[DFT (PBEsol)] orthorhombic Mg2LiNaF6 (Amm2): average electron effective mass = 0.57 m0
[DFT (PBE)] bixbyite Y2O3: Hill-averaged shear modulus G_H = 62.66 GPa, E_Hill = 163.3 GPa, elastic constant C11 = 208.9 GPa, elastic constant C12 = 102.5 GPa, elastic constant C44 = 69.89 GPa; vs experimental value: shear modulus = 66.3 GPa (single crystal, 295 K, Brillouin spectroscopy), Young's modulus = 175 GPa (298 K), C11 = 224 GPa (cubic), C12 = 112.4 GPa (single crystal, 295 K, Brillouin spectroscopy), C44 = 74.6 GPa (cubic)
[DFT (PBEsol)] GaSbP2 (P-4m2), on the lattice of GaAlP2 (remark: without LO-TO splitting): ω_max(Γ) = 416 cm⁻¹
[DFT-LDA] trigonal Sn3Si3C4Ge2 (P3m1) (remark: doubtful: it includes the strain energy of another functional's geometry): formation enthalpy = 0.50 eV per atom
[DFT (PBE)] WMoO4 (P-3m1): directional harmonic mean hole mass ⟨1/m_h*⟩⁻¹ = 0.540 m0
[r2SCAN meta-GGA] Ge2Bi2SeTe4 (Cm): mean atomic volume = 32.7 Å^3/atom
[DFT (PBEsol)] tetragonal CrN (I4/mmm): maximum local spin moment = 2.132 Bohr magnetons; vs experimental value: CrN (orthorhombic antiferromagnetic, Pnma): ordered moment = 2.36 μB (for Cr, neutron diffraction)
[DFT (PBE)] rhombohedral ZrSiC2 (R3m): directional harmonic mean hole mass ⟨1/m_h*⟩⁻¹ = 0.789 m0
[HSE03] monoclinic Al10P8SbAs (Pm): calculated minimum direct band gap = 0.934 eV
[DFT (PBEsol)] Sb2SeTe2, 2D sheet (remark: doubtful): EA = 4.69 eV
[PBEsol+D3] CdHgSSe (P3m1), +0.8% uniaxial strain along [0001]: calculated VBM–CBM gap = 0.18 eV
[PET-OMat-S (machine-learned potential)] monoclinic H12CrAs4Cl2I (C2/m) (remark: doubtful: it relaxed to a cell whose proportions differ from the given one's by over 8%): formation enthalpy = -0.15 eV per atom
[DFT-LDA] ZrTe2, 2D sheet, uniaxial strain of +1% parallel to the shortest primitive vector, no Poisson relaxation: work function Φ = 5.11 eV
[DFT (PBE)] monoclinic SnGe13 (Cm), (010)-plane biaxial strain: -3%, cell clamped out of plane: mean nearest-neighbour (NN) spacing = 2.450 angstrom, smallest first-neighbour distance of tin = 2.580 angstrom, maximum first-shell bond length around tin = 2.597 angstrom
[GW (G₀W₀@LDA)] tetragonal ZrMgO3 (P4mm), lattice parameters set to MgTiO3 values: calculated VBM–CBM gap = 3.53 eV
[DFT (PBE)] PtZrS2Se2, 2D sheet, +0.75% in-plane uniaxial strain perpendicular to the shortest lattice vector (remark: doubtful): EA = 4.78 eV
[r2SCAN meta-GGA] VPBr, 2D sheet: magnetic moment = 0.20 μ_B/atom
[DFT (PBE)] Mg3B2O6 (Pnnm): mean atomic volume = 9.5 Å^3/atom; vs experimental value: volume = 9.29 Å³/atom (diffraction)
[DFT-LDA] orthorhombic Ga2InAs3 (Imm2), pressure: 0.5 GPa (remark: doubtful: the gap is so narrow that the bands may be crossed or inverted): calculated VBM–CBM gap = 0.11 eV
[DFT (PBEsol)] hexagonal VHfN2 (P-6m2): minimum optical phonon frequency ω_min at the Γ point (imaginary modes negative) = 156.2 cm⁻¹
[PBE+D3(BJ)] hexagonal WMoS4 (P-6m2): volumetric mass density = 6.517 g/cc, mean nearest-neighbour (NN) spacing = 2.403 angstrom, cell parameter a = 3.151 angstrom, unit cell dimension c = 12.09 angstrom, average nearest-neighbor distance at the 6-coordinate W site = 2.407 angstrom
[GW (G₀W₀@PBE)] tetragonal BeO (P42/mnm), -1% isotropic strain within the (001) plane: calculated VBM–CBM gap = 10.07 eV; vs experimental value: unstrained BeO (P63mc): band gap = 10.6 eV
[DFT-LDA] trigonal SnVS3Se (P3m1): mean density of states in a window of roughly ±0.2 eV centred on E_F = 0.469 states/eV per atom, spin polarisation in the vicinity of the Fermi level = 63.64 %, maximum local spin moment = 1.143 Bohr magnetons
[DFT-LDA] orthorhombic Ti2NF2Br (Pmmm): mean density of states in a window of roughly ±0.2 eV centred on E_F = 0.398 states/eV per atom
[SevenNet-0 (machine-learned potential)] trigonal TiZrNbO6 (P3m1): formation enthalpy = -2.83 eV per atom
[MACE-MPA-0 (machine-learned potential)] monoclinic Hf3SiO8 (C2/m), (010)-plane biaxial strain: +2%, cell clamped out of plane: strain energy E_s = 11.15 meV/atom, average of the two in-plane principal stresses (tension taken as positive) = 7.452 GPa
[DFT (PBEsol)] monoclinic Ti3HfO8 (C2/m), +4.5% isotropic strain within the (100) plane: strain energy E_s = 43.45 meV/atom, average of the two in-plane principal stresses (tension taken as positive) = 14.41 GPa
[DFT (PBEsol)] MnZrO3 (R-3): cell parameter a = 5.394 angstrom, unit cell dimension c = 14.24 angstrom, volumetric mass density = 5.391 g/cc, mean nearest-neighbour (NN) spacing = 2.053 angstrom, smallest first-neighbour distance of zirconium = 2.039 angstrom, maximum first-shell bond length around zirconium = 2.183 angstrom
[DFT (PBE)] GeSi2O6 (C2): calculated minimum direct band gap = 4.711 eV
[DFT-LDA] AlB2-type TaB2 (P6/mmm): mean atomic volume = 8.8 Å^3/atom; vs experimental value: volume = 8.93 Å³/atom (diffraction)
[SevenNet-l3i5 (machine-learned potential)] rhombohedral InGaO3 (R-3c): formation enthalpy = -1.58 eV per atom
[DFT-LDA] hcp Ti: mean density of states in a window of roughly ±0.2 eV centred on E_F = 1.062 states/eV per atom, average Fermi velocity = 2.754 10⁵ m/s